Simulation summary

Within r2SCAN, rhombohedral NiCu3 in R-3m is found to have a mean atomic volume of 11.1 Å^3/atom.
Within PBEsol, Ca2AlF8 in C2/m is found to have a mean atomic volume of 12.6 Å^3/atom.
Within PBEsol, pyrite-type PtN2 is found to have a mean atomic volume of 9.2 Å^3/atom.
monoclinic SrPdGa2Si in C2 was studied in r2SCAN, where its mean atomic volume equals 19.4 Å^3/atom.
Experiment gives SrCaGe (Pnma) a volume of 30.77 Å³/atom (diffraction). Within MACE-MPA-0 (machine-learned potential), tetragonal SrCaGe in P4/nmm is found to have a mean atomic volume of 31.8 Å^3/atom.
tetragonal Co2CuNiP2 in P-4m2 was studied in PET-OMat-S (machine-learned potential), where its mean atomic volume equals 11.2 Å^3/atom.
Within rVV10, Hf2VS4Te2 in C2/m is found to have a mean atomic volume of 25.4 Å^3/atom.
Within SevenNet-l3i5 (machine-learned potential), tetragonal EuNiGe3 in I4mm is found to have a mean atomic volume of 18.9 Å^3/atom.
Within PBEsol, hexagonal SmPdP in P6_3/mmc is found to have a mean atomic volume of 19.5 Å^3/atom.
Within PET-OMat-S (machine-learned potential), Hf2CSi in P63/mmc is found to have a mean atomic volume of 15.6 Å^3/atom.
cubic Mg3ZnN in Pm-3m was studied in HSE12s, where its mean atomic volume equals 15.5 Å^3/atom.
cubic TaCoGe in P-43m was studied in MACE-MPA-0 (machine-learned potential), where its mean atomic volume equals 16.1 Å^3/atom.